First-principles data

With DFT (PBE), we obtain for WMoN2 [P-6m2] (P-6m2 order with 6% unlike pairs) (remark: doubtful: it includes the strain energy of another functional's geometry) an energy relative to the P-6m2 order with 12% unlike pairs of 2.043 meV/atom.

Calculations on Heusler MnCo2Ti [Fm-3m, no. 225] with r2SCAN meta-GGA (remark: doubtful) yield a volume of 12.5 Å³/atom.

Calculations on HfMgK2O4 [C2/m, no. 12] with DFT (PBEsol) yield a shortest distance from K to its first shell of neighbours of 2.664 Å and a longest distance from K to its first shell of neighbours of 2.689 Å.

Experiment gives Cs2CuCl4 (Pnma) a volume of 32.85 Å³/atom (diffraction). Calculations on cesium tetrachlorocuprate [I4/mmm, no. 139] with DFT (PBEsol) yield a volume of 28.9 Å³/atom.

In experiments on HgTe (F-43m), the volume is 33.85 Å³/atom (diffraction). With MACE-MPA-0 (machine-learned potential), we obtain for HgTe [P3221] a volume of 33.4 Å³/atom.

As measured, unstrained SnO2 (rutile, P42/mnm) has a band gap of 3.54 eV (298 K, direct). Calculations on rutile SnO2 [P42/mnm] (+2% uniaxial strain along [100], other dimensions held) with PBE+D3 yield a theoretical smallest direct gap of 0.743 eV.

With DFT (PBEsol), we obtain for zinc silicon nitride [R3m, no. 160] a density of 4.818 g/cm³, a mean distance to the nearest neighbour of 1.781 Å, a lattice constant a of 3.061 Å, a lattice constant c of 15.47 Å and a mean distance from the Si site to its 4 nearest neighbours of 1.824 Å.

With DFT (PBEsol), we obtain for SnGeSi8 [R3m, no. 160] (+1.5% equibiaxial strain in (0001), other strain components zero) an energy relative to the unstrained cell of 5.508 meV/atom and a mean in-plane stress, positive in tension of 2.668 GPa.